Computed values

| formula | space group | functional | lowest direct quasiparticle bandgap at the evGW₀ level [eV] | observed |
|---|---|---|---|---|
| tantalum borate | I41/amd, No. 141 | evGW0 from PBE | 5.78 | - |
| tin monosulfide | Cmc21, No. 36 | evGW0 from r2SCAN | 1.71 | SnS (orthorhombic puckered-layer (Pmcn), Pnma): smallest direct gap 1.28 eV (300 K, polarized reflection/transmission) |